First-principles data

GaSbPAs (R3m), on the lattice of GaAlPAs by PBEsol -> density of states within about 0.2 eV of the Fermi energy 0.484 states/eV per atom, average electron speed at the Fermi level 7.853 10⁵ m/s
Fe1 Ni1 Pt1 (P3m1) by PBEsol -> net magnetic moment μ 1.26 μB per atom
C3 Hf1 Si3 Sn1 (Cm) by PBEsol -> average nearest-neighbor distance at the 4-coordinate Hf site 2.349 Å
O3 W1 (Pm-3m), +1.6% (111) biaxial strain, out-of-plane dimension fixed by PBEsol -> calculated minimum direct energy gap 1.524 eV [experimental value: unstrained O3 W1 (P21/c): smallest direct gap = 3.5 eV (direct optical gap, photoelectrochemical)]
ordered Si0.5Sn0.5 (Cm), +2% (001) biaxial strain by revTPSS -> average in-plane stress (σ_xx + σ_yy)/2 (tensile > 0) 1.093 GPa
O6 Sc1 Y3 (R-3) by TPSS (remark: doubtful: it includes the strain energy of another functional's geometry) -> formation energy per atom -3.67 eV/atom
IrCo2Ni (Pmm2) by PBE -> volumetric mass density 12.78 g/cm³, nearest-neighbor distance averaged over all atoms 2.541 Å, lattice constant a 2.611 Å, cell length b 4.138 Å, length of lattice vector c 4.436 Å, average nearest-neighbor distance at the 12-coordinate Ir site 2.573 Å
cubic Laves phase NbCo2, -1.5% (110) biaxial strain by PET-MAD-S 1.6 (machine-learned potential) -> volume per atom 12.1 Å³/atom [experimental value: unstrained NbCo2 (Fd-3m): volume = 12.95 Å³/atom (diffraction)]